L12 NbZn3 | r2SCAN | volume: 14.8 Å³/atom; vs experiment: volume = 15.22 Å³/atom (diffraction)
tetragonal KS8 (I4/mmm, no. 139) | PBEsol | volume: 28.4 Å³/atom
hexagonal molybdenum phosphide (P-6m2, no. 187), (0001) plane strained biaxially by +0.5% | MS2 | volume: 14.5 Å³/atom; vs experiment: unstrained MoP (P-6m2): volume = 14.35 Å³/atom (diffraction)
Bi2O3 (Fdd2) | PBEsol | volume: 23.7 Å³/atom; vs experiment: Bi2O3 (P-421c): volume = 16.88 Å³/atom (diffraction)
tetragonal ordered LiIn0.75Ga0.25 (P4/mmm, no. 123) | r2SCAN | volume: 18.2 Å³/atom
tetragonal P2Pd2Sr (I4/mmm, no. 139) | SOGGA | volume: 16.9 Å³/atom; vs experiment: volume = 17.48 Å³/atom (diffraction)
tetragonal Sn2W (I4/mcm, no. 140) | LDA | volume: 20.1 Å³/atom
orthorhombic ordered Mg0.4Cd0.4Hg0.2Te (Imm2, no. 44), (100) plane strained biaxially by -0.8% | PBEsol | volume: 33.6 Å³/atom